formula	space group	system	functional	remark	net magnetic moment μ [μ_B/atom]	observed
KCrSi3O8	P-1	-	PBE+U	-	0.23	-
MoSTe	-	2D sheet, keeping the HfSTe lattice	GGA-PBE	doubtful	0.66	-
trigonal CoMgO2	P3m1, No. 156	-	GGA-PBEsol	not the ground state	0.74	-
MnFeGa2	P4/mmm	-	GGA-PBE	-	1.06	-
lacunar spinel AlV4S8	F-43m, No. 216	[001]–[110] shear strain: +3.38%	GGA-PBE	-	0.38	-
orthorhombic Pd2CoMn	Pmmm, No. 47	+1% strain along [001], no Poisson relaxation	WC	-	1.59	-
orthorhombic VCoBa3O7	Aea2, No. 41	-	r²SCAN	-	0.00	-
orthorhombic Al2MnTe4	Fmm2, No. 42	-1.6% (001) biaxial strain	GGA-PBE	-	0.00	-
rhombohedral Fe2O3	R-3c, No. 167	-3% (0001) biaxial strain	r²SCAN	-	0.40	unstrained Fe2O3 (α (hematite), R-3c): saturation moment per atom 0.002 μB (in a saturating field, along perpendicular to [111], weak ferromagnetic moment of canted antiferromagnet)
trigonal Re2VRbO8	P-3m1, No. 164	-	PBE+U	-	0.17	-
KLiVF6	F-43m	-	PBE+U	-	0.11	-
Fe3Co2Al8	I-43m	-	GGA-PBE	-	0.44	-
rhombohedral PdNiMn2Sb2	R3m, No. 160	-	RPBE	-	1.33	-
monoclinic SbVF8	C2/m, No. 12	-	PBE+D3(BJ)	-	0.10	-
tetragonal FeLiF4	I4_1/amd, No. 141	-	mBJ	not the ground state	0.83	-
LiDyPd4	F-43m	-2.25% biaxial strain in the (001) plane	GGA-PBEsol	-	0.79	-
Fe3Pt6Ni2Ag	C2/m	+2.4% biaxial strain in the (010) plane	GGA-PBE	-	1.12	-
rhombohedral Mn2BiAsO6	R3, No. 146	-	GGA-PBE	-	0.80	-
Ba2La2MnO6	I4/mmm	-0.5% uniaxial strain along [110]	PW91	-	0.37	-
tetragonal CoPt2Fe9	P4/mmm, No. 123	-	LDA	-	2.19	-
orthorhombic Fe11MgO16	Pmm2, No. 25	-	r²SCAN	-	0.15	-
cubic TaFeBa2O6	Fm-3m, No. 225	-	GGA-PBEsol	-	0.50	-
Fe2Sb	P4/nmm	-	r²SCAN	-	1.78	-
tetragonal Ru2CaBaO6	I-42m, No. 121	-	optB88-vdW	-	0.36	-
orthorhombic ZnCoLa4O8	Cmmm, No. 65	-	r²SCAN	-	0.00	-
CrNbN2	P4/mmm	-0.8% uniaxial strain along [001]	GGA-PBEsol	-	0.57	-
tetragonal RuHfBa2O6	P4/mmm, No. 123	-0.8% (001) biaxial strain	GGA-PBEsol	not the ground state	0.13	-
orthorhombic Ni2Fe3	Fmmm, No. 69	-0.5% (001) biaxial strain	LDA (VWN)	-	1.55	unstrained Fe0.6Ni0.4 (alloy, Fm-3m): saturation moment per atom 1.82 μB
Heusler AlFe2Mn	Fm-3m, No. 225	-	GGA-PBEsol	not the ground state	0.51	saturation moment per atom 0.3425 μB (2 K, spontaneous magnetization)
monoclinic NiMnFe2B4	Pm, No. 6	-	LDA	-	0.35	-
CsCrF5	Pmc21	-	PBE+U	-	0.00	-
tetragonal YGdN2	P4/mmm, No. 123	-	GGA-PBEsol	-	1.75	-